RbSb3Se5 in P21/c / r2SCAN+rVV10 / mean atomic volume 30 A^3/atom; vs observed: volume = 29.61 Å³/atom (diffraction)
lanthanum vanadate in P21/c / r²SCAN / bulk modulus B_0 105 GPa; vs observed: bulk modulus = 99 GPa (equation of state)
Zr2CBr2 in P-3m1 / phonons alone in PBEsol, at 300 K / electron mean free path λ (300 K) 16.3 nm
TiNiZn2 in Fm-3m / r2SCAN, from the Fermi surface / mean intraband plasma frequency 3.07 eV
Ti3Cu(221) surface in Pm-3n / GGA-PBEsol / vacuum work function 3.7 eV
Cs4Li2WNiAs4 in I222 / HSE / calculated minimum vertical gap between the valence and conduction bands 1.13 eV
alpha-arsenic telluride in C2/m, temperature: 300, carriers: holes, doping: 19 / r²SCAN / AMSET hole mobility along the second-best axis at 300 K 362 cm²/Vs / Fröhlich scattering fraction for holes in the impurity-free crystal at 300 K 92 % / hole POP scattering rate at 300 K (undoped crystal) 28.3 per ps / μ_h (p = 10¹⁹ cm⁻³, 300 K, AMSET) 213 cm²/Vs / p-type conductivity at p = 10¹⁹ cm⁻³ and 300 K (AMSET) 341 S/cm / p-type PF_max (AMSET, best axis, 300 K) 29.1 μW/(cm K²)
cubic BAs in F-43m / full matrix elements in PBEsol, on HSE06's bands / μ_h from full matrix elements 2400 cm²/Vs
BC2As in I-42d, temperature: 300, grain: 20, mass of: As, mass: 12.0 / Boltzmann equation in r2SCAN, with As's mass set to 12 / average lattice thermal conductivity at 300 K for a grain size of 20 nm (BTE, r2SCAN, atomic mass of one element modified) 37.52 W/mK
Bi4Sc2In6Ga4O21 in Cm / r²SCAN / bulk modulus B_0 125 GPa
SnTaS2 in P63/mmc / r²SCAN / density 7.19 g/cc / formation energy with respect to competing phases 2 meV/atom / E_coh 5.23 eV per atom / total density of states (TDOS) at E_F 0.25 per eV per atom; vs observed: density = 7.31 g/cm³ (density from cell, neutron powder diffraction)
Sc2OS in R3m / r²SCAN / magnetic moment per atom 0.0 μB per atom
As2TeO8 in Cc / r2SCAN+rVV10 / shear elastic modulus 83 GPa / Young's modulus (Y) 202 GPa
NdPaO4 in R-3m / r2SCANh / E_form -4.0 eV per atom
PdSiSe3 in C2/m / G0W0@r2SCAN, with spin-orbit coupling where it matters, at 300 K / G0W0 electron density-of-states effective mass 0.86 m₀
NaCu3TiSe4 in P-43m / HSE / magnetic moment per atom 0.0 μB per atom
Tm3Au3Sb4 in I-43d / r²SCAN / shear elastic modulus 43 GPa / Young's modulus (Y) 112 GPa
Tl2Ba2Mg11Sb2F34 in P-1 / r²SCAN / mean atomic volume 13 A^3/atom
KGaAl2SnP4 in P3m1 / r2SCAN+rVV10 / calculated band gap E_g 1.1 eV
Ti3NbCu2 in P4mm / r²SCAN / density 6.53 g/cc / formation energy with respect to competing phases 58 meV/atom / E_coh 4.75 eV per atom / total density of states (TDOS) at E_F 0.88 per eV per atom
Tc6IrSi in P-6 / r²SCAN / mean atomic volume 14 A^3/atom
Ba6HgMn4O15 in R32 / r2SCAN+U / shear elastic modulus 47 GPa / Young's modulus (Y) 122 GPa
Cu3Ta7O19(100) surface in P-1 / r2SCAN+U / surface formation energy 1.3 J/m²
Ca2Ta2O7 in Imma / HSE / calculated band gap E_g 4.9 eV
NbIr2B2 in C2/m / r²SCAN / mean atomic volume 12 A^3/atom
Ta3W2Sb in Pmm2 / r2SCAN+rVV10 / bulk modulus B_0 233 GPa
K4AuO(041) surface in Cmcm / r2SCAN+rVV10 / surface formation energy 0.2 J/m²
BaSr3Sc2Ta2O12 in Pn-3 / r²SCAN / shear elastic modulus 96 GPa / Young's modulus (Y) 241 GPa
CsCu3O2 in P-3m1, temperature: 600, bands: hse06, doping: 21 / Boltzmann transport at a constant relaxation time (r2SCAN's bands fitted to HSE06's, with spin-orbit coupling) / Seebeck coefficient at 600 K and a hole concentration of 10²¹ cm⁻³ in the constant relaxation time approximation 129 μV/K / conductivity mass for p-type doping of 10²¹ cm⁻³ at 600 K 1.36 m₀ / Fermi surface complexity factor at a hole concentration of 10²¹ cm⁻³ and 600 K 2.5 / power factor S²σ at optimal hole doping at 600 K for a relaxation time of 10 fs 35.2 μW/(cm K²) / (S²σ)_max for hole doping along the highest-PF axis (CRTA, τ = 10 fs, T = 600 K) 53.0 μW/(cm K²) / ratio of the maximum p-type power factor along the best axis to the worst-axis power factor at the same carrier concentration and 600 K 383.4
Rb2ErCl5 in Pnma / r2SCAN+rVV10 / E_form -2.6 eV per atom
double perovskite Sr2AlSbO6 / HSE / calculated minimum vertical gap between the valence and conduction bands 4.24 eV / density 5.97 g/cc / formation energy with respect to competing phases -3 meV/atom
Cs4Te2Se3S in Pm / DD-RSH-CAM with spin-orbit coupling / calculated DD-RSH-CAM minimum direct gap minus fundamental gap 0.00 eV